Simulation summary

In the lab, LiGaSe2 (Pna21) shows a volume of 22.98 Å³/atom (diffraction). r²SCAN predicts that chalcopyrite lithium gallium diselenide has a volume of 23.4 Å³ per atom.

vdW-DF3-opt2 gives orthorhombic NbSe5 (space group Cmcm) a volume of 24.5 Å³ per atom.

r²SCAN gives cubic InCr4Se8 (space group F-43m) a volume of 22.9 Å³ per atom.

In experiments on Ta2O5 (Pmmm), the volume is 12.73 Å³/atom (diffraction). r2SCAN+rVV10 gives monoclinic ditantalum pentoxide (space group C2) a volume of 10.9 Å³ per atom.

r²SCAN gives orthorhombic gadolinium tungstate (space group Pbcn) a volume of 21.8 Å³ per atom.

r²SCAN predicts that TiNb5C6 (space group C2/m) has a volume of 11.1 Å³ per atom.

r²SCAN predicts that hexagonal MgTlIn (space group P-62m) has a volume of 26.1 Å³ per atom.

r²SCAN predicts that hexagonal Y2RuOs3 (space group P63/mmc) has a volume of 17.8 Å³ per atom.

r²SCAN gives hexagonal Y3Ge5 (space group P-62c) a volume of 21.5 Å³ per atom.

r²SCAN gives Li3Ni4TiO8 (space group C2/m) a volume of 8.7 Å³ per atom.

r²SCAN predicts that orthorhombic MgAg6Sn (space group Pmm2) has a volume of 18.1 Å³ per atom.

r2SCAN+rVV10 predicts that ZrCu2Zn3 (space group P6/mmm) has a volume of 14.3 Å³ per atom.

In the lab, TlInTe2 (I4/mcm) shows a volume of 32.28 Å³/atom (diffraction). r2SCAN+rVV10 predicts that tetragonal thallium indium telluride (space group I4/mcm) has a volume of 32.8 Å³ per atom.

r²SCAN predicts that CuPt-ordered GaAlAs2 (space group R3m) has a volume of 22.8 Å³ per atom.

r2SCAN+rVV10 gives monoclinic CdBiP (space group C2) a volume of 27.2 Å³ per atom.

GGA-PBEsol gives orthorhombic Tc2Ge (space group Pnma) a volume of 14.0 Å³ per atom.

As measured, PrAu2In4 (Pnma) has a volume of 22.42 Å³/atom (293 K, diffraction). r²SCAN gives orthorhombic PrAu2In4 (space group Pnma) a volume of 23.2 Å³ per atom.

r2SCAN+rVV10 predicts that monoclinic AgNb2Te4 (space group C2/m) has a volume of 25.1 Å³ per atom.

r²SCAN gives Ru2SiB2 (space group I4/mmm) a volume of 10.3 Å³ per atom.

r²SCAN gives monoclinic AsN9 (space group P21/c) a volume of 14.8 Å³ per atom.

r²SCAN predicts that L12 Mn3Ge has a volume of 13.8 Å³ per atom.

r²SCAN predicts that rhombohedral PbGe(BO3)2 (space group R-3) has a volume of 11.0 Å³ per atom.

r2SCAN+U predicts that tetragonal SrCu2O2 (space group I41/amd) has a volume of 14.5 Å³ per atom.

HSE predicts that cubic Mo3Zn3N (space group Fd-3m) has a volume of 12.7 Å³ per atom.

Experimentally, InP (F-43m) has a volume of 25.41 Å³/atom (diffraction). r2SCAN+rVV10 gives wurtzite indium monophosphide (space group P63mc) a volume of 25.5 Å³ per atom.

r2SCAN+rVV10 predicts that trigonal TlPt2Se3 (space group P-3m1) has a volume of 23.1 Å³ per atom.

r2SCAN+rVV10 predicts that tetragonal SrZnSe2 (space group P-4m2) has a volume of 30.6 Å³ per atom.

r2SCAN+rVV10 predicts that monoclinic KIn2Sb2 (space group C2/m) has a volume of 33.7 Å³ per atom.

PBE0 predicts that monoclinic Y2Te4O11 (space group C2/c) has a volume of 14.7 Å³ per atom.

r²SCAN predicts that rhombohedral dizinc stannate (space group R-3) has a volume of 12.9 Å³ per atom.

r²SCAN predicts that orthorhombic YPtAl (space group Pnma) has a volume of 19.6 Å³ per atom.

rev-vdW-DF2 gives TaAl5 (space group P4/nmm) a volume of 16.1 Å³ per atom.